Simulation summary

Calculations on CoMoSi (space group No. 216) with PBEsol (remark: doubtful) yield a mean density of states in a window of roughly ±0.4 eV centred on E_F of 1.046 states/eV per atom and a spin polarization near the Fermi level of 32.58 %.
With PBE0@PBE, we obtain for a zincblende TeZn(110) slab (10.9 Å film) a calculated lowest direct bandgap of 3.132 eV. Measurements on bulk TeZn (F-43m) find a band gap of 2.39 eV (2 K).
Calculations on IrPtSi₂ (space group No. 26) with LDA yield a mean density of states in a window of roughly ±0.2 eV centred on E_F of 0.155 states/eV per atom.
With PBEsol, we obtain for Li₂S₃Sb₂Se (space group No. 1) a crystal density of 4.357 g/cm^3, a mean distance to the closest neighbouring atom of 2.597 angstrom, a lattice constant a of 5.423 angstrom, a b lattice parameter of 5.506 angstrom, a c-axis lattice parameter of 6.720 angstrom and an average bond length from S to its 6 closest atoms of 2.736 angstrom.
With SevenNet-l3i5 (machine-learned potential), we obtain for P_Ge in CGeSi₂ (space group No. 160) (1 in 7) (remark: doubtful: it relaxed to a cell whose proportions differ from the given one's by over 8%) a substitution energy of -0.5 eV.
With PBE, we obtain for the (11-20) surface of NaMoSO (space group R3m) (7.6 Å film) a mean density of states in a window of roughly ±0.2 eV centred on E_F of 0.359 states/eV per atom.
With r2SCAN, we obtain for B19 IrW a mean density of states in a window of roughly ±0.2 eV centred on E_F of 0.599 states/eV per atom and a Fermi-surface average of v_F of 5.606 10⁵ m/s.
Calculations on neutral Teᵢ in BiSbSeTe₂ (space group No. 160) (35-atom cell) with LDA yield a calculated gap between the highest occupied and lowest unoccupied levels of 0.084 eV.
With RPBE+D3, we obtain for a sheet of 4H-SnS2 (space group P63mc) (1 layer) an ionization potential (IP) of 6.7 eV. Measurements on SnS2 (P-3m1) find an ionisation energy of 6.44 eV (single crystal, 300 K, slight surface contamination, possible band bending, XPS).
Calculations on Hg₂SSe₂TeZn₂ (space group No. 160) with PBE yield a maximum zone-centre vibrational frequency of the computational cell of 253.5 cm-1.
Calculations on GeO₄Si (space group No. 7) with PBEsol yield a heat of formation of -2.2 eV/atom.
With PBE+D3(BJ), we obtain for a (111) slab of diamond (C) (16.5 Å film, hydrogen-capped) (remark: doubtful) a calculated E_g of 3.8 eV. Experimentally, bulk C (diamond, Fd-3m) has a band gap of 5.3 eV (0 K).
With PBE, we obtain for the (001) surface of karrooite (MgTi2O5) (space group Cmcm) (10.1 Å film) a calculated lowest direct bandgap of 2.589 eV. As measured, bulk MgTi2O5 (pseudobrookite, Cmcm) has a band gap of 3.4 eV.
With PET-MAD-S 1.6 (machine-learned potential), we obtain for an As₂GaIn₂P(010) slab (space group No. 8) (4.2 Å film) a γ_surf of 0.5 J/m^2.
Calculations on neutral Vac_W (site 3 of 4) in O₃W (space group No. 2) (32-atom cell) with PBE yield an avg. 1NN radial relaxation around the defect (+ outward, − inward) of -0.356 angstrom and a maximum displacement of a host atom from its unrelaxed position of 1.844 angstrom.
Calculations on body-centered tetragonal OZn with LDA yield a calculated E_g of 0.7 eV. In experiments on OZn (phase not stated), the band gap is 3.2 eV (probably optical gap).